Q: What does SevenNet-l3i5 (machine-learned potential) give for face-centered cubic niobium (remark: doubtful: the cell is unstable against strain in DFT)?
A: The elastic modulus C11 is 129.9 GPa, the elastic modulus C12 is 154.8 GPa and the elastic modulus C44 is -16.05 GPa.

Measurements on unstrained Li3N (hexagonal alpha-Li3N, P6/mmm) find a band gap of 2.18 eV (single crystal, optical measurement).
Q: What does PBEsol give for lithium nitride (Li₃N) [#191] (+3% biaxial strain parallel to (10-10))?
A: The calculated bandgap is 0.88 eV.

Q: What does LDA give for AlRu₃ [#225] (in the Cu₃Al lattice)?
A: The B0 is 502 GPa.

Q: What does PBE give for InAlAsSb [Pmm2] (+3% biaxial strain in the (100) plane)?
A: The volume is 30.6 Å3/atom.

Task: estimate the r2SCAN result for CsO3Cl [Pnma] (+2.4% biaxial strain in the (001) plane).
Answer: maximum first-shell Cs–neighbour separation r_max 3.397 Å

Task: estimate the PBEsol result for N₃Sc₂Y [#164] (in the Sc₂InN₃ lattice).
Answer: density of states N(E) averaged over approximately EF ± 0.2 eV 0.034 states/eV per atom

Task: estimate the PBEsol result for lithium scandium tetrafluoride (LiScF₄) [#166].
Answer: calculated bandgap 6.06 eV

Q: What does r2SCAN+rVV10 give for Pb2HfSnO6 [P4/mmm]?
A: The me* is 0.30 m_e.

Q: What does PBE+D3(BJ) give for Nb₂S₂SeTe [#156]?
A: The density of states N(E) averaged over approximately EF ± 0.2 eV is 1.010 states/eV per atom.

Task: estimate the PBEsol result for Pb₃S₇Zr₂ [#139].
Answer: volume 24.4 Å3/atom

Q: What does MACE-MPA-0 (machine-learned potential) give for NbSi₄W [#65]?
A: The formation energy per atom is -0.42 eV/atom.

Q: What does PET-OMat-S (machine-learned potential) give for Hf2Au [I4/mmm] (+3% biaxial strain in the (001) plane)?
A: The lowest ω_opt(Γ) (< 0 if imaginary) is 78.72 cm⁻¹.

Q: What does PET-OMAD-S (machine-learned potential) give for Mg₄Si₃Sr [#123]?
A: The formation energy per atom is -0.29 eV/atom.

Task: estimate the LDA result for S₄SnTi [#82] (uniaxially strained by +1.5% along [001]) (remark: without LO-TO splitting).
Answer: highest optical phonon frequency at Γ 429 cm⁻¹

As measured, LaScO3 (Pnma) has a refractive index of 2.11 (film, ellipsometry at 400 nm).
Q: What does PBE give for lanthanum scandate (LaScO₃) [#156] (in the LaYO₃ lattice)?
A: The lowest ω_opt(Γ) (< 0 if imaginary) is 111.0 cm⁻¹, the mean high-frequency relative permittivity is 4.832, the long-wavelength index of refraction (isotropic average) is 2.198 and the linear birefringence (e-ray index minus o-ray index) is -0.040.

Task: estimate the rev-vdW-DF2 result for N₇V₆Zr [#148].
Answer: calculated bandgap 0.00 eV